γ-glycine (C2H5O2N): theory against experiment

Formation energy: lab: -528.6 kJ/mol, or -0.5479 eV/atom (formation enthalpy, 298.15 K, Active Thermochemical Tables evaluation) | calculated: r²SCAN+rVV10 -0.639 eV/atom
Lattice constant c: lab: 5.489 Å (173 K, diffraction); 5.483 Å (173 K, diffraction); 5.485 Å (173 K, diffraction) | calculated: HSE06+D3 5.449 Å
Band gap: lab: 4.86 eV (optical gap, UV-vis transmission) | calculated: DD-r²SCANH 9.55 eV; HLE17 5.70 eV; r²SCAN+rVV10 5.50 eV; DFT (LDA) 5.06 eV; r²SCAN+D3(BJ) 5.55 eV; rVV10 4.85 eV; DFT-HSE06 6.87 eV; HSE06+D3 6.94 eV; PBEsol+D3(BJ) 4.99 eV; r²SCAN+D4 5.56 eV
Volume: lab: 7.80 Å³/atom (173 K, diffraction); 7.79 Å³/atom (173 K, diffraction); 7.84 Å³/atom (295 K, diffraction) | calculated: r²SCAN+D3(BJ) 7.524 Å³/atom; rVV10 7.749 Å³/atom; MACE-MPA-0+D3(BJ) (machine-learned potential) 8.152 Å³/atom; r²SCAN+rVV10 7.47 Å³/atom; HSE06+D3 7.66 Å³/atom
Lattice constant a: lab: 7.017 Å (173 K, diffraction); 7.037 Å (295 K, diffraction); 7.017 Å (173 K, diffraction); 7.014 Å (173 K, diffraction) | calculated: HSE06+D3 6.979 Å